Computed values

MgZnI4 [P2/m], sheet, 1 layer
functional: r²SCAN+rVV10
effective mass of electrons: 0.39 m_0

PtS2, sheet
functional: PBE
E_vac − E_CBM: 4.56 eV

hcp Ag [P63/mmc]
functional: PBE
lattice parameter along the a axis: 2.940 Å
c: 4.781 Å
theoretical density: 10.01 g/cm³
average nearest-neighbor distance: 2.932 Å
minimum atomic pair distance r_min: 2.932 Å
expt.: a = 2.93, c = 4.79 Å (diffraction); Ag (Fm-3m): density = 10.5 g/cm³ (pure)

(11-20) rhombohedral B2NP surface [R3m], 8.7 Å thick film
functional: PBEsol
E_vac − E_CBM: 4.70 eV

CsFeS2 [Imm2], P substituting for S (6-fold site), 1 in 16
functional: PW91
M_tot per cell: 0.999 μB
largest single-site spin moment (m_max): 2.802 μB

BaSiN2 [Cmce], (001) surface, 3.8 Å film
functional: HSE06@PBE
ionization potential: 3.66 eV

B-O5Ta2 [C2/c], neutral missing O atom (VO) (site 1 of 3), 28-atom cell, Ta-rich growth conditions
functional: PBEsol
E_form: 2.53 eV

cubic ordered AlAs0.25P0.75 [P-43m]
functional: LDA
remark: doubtful: it includes the strain energy of another functional's geometry
formation enthalpy: -0.56 eV atom⁻¹

cubic LaLu3N4 [Pm-3m]
functional: LDA
theoretical density: 10.64 g/cm³
average nearest-neighbor distance: 2.413 Å
lattice parameter along the a axis: 4.825 Å
average distance d_avg from Lu to the 6 nearest atoms: 2.413 Å
average distance d_avg from La to the 6 nearest atoms: 2.413 Å

(001) tetragonal GeO2 surface, 7.3 Å thick film
functional: SCAN
E_vac − E_CBM: 6.68 eV

Ca3PbF8 [P4/mmm], neutral F interstitial, 24-atom cell
functional: HSE06@PBE
calculated largest energy gap near the Fermi level: 4.875 eV
calculated highest occupied to lowest unoccupied eigenvalue gap: 1.052 eV
M_tot per cell: 0.988 μB
largest single-site spin moment (m_max): 0.282 μB

tetragonal Co4Fe [I4/mmm]
functional: PBEsol
electronic DOS in a window of about ±0.2 eV centered on the Fermi energy: 0.966 states/eV per atom
spin polarization near the Fermi level: -58.95 %
GH: 100.2 GPa
polycrystalline Young's modulus (Hill): 261.5 GPa
elastic stiffness c11: 407.3 GPa
elastic stiffness c12: 75.24 GPa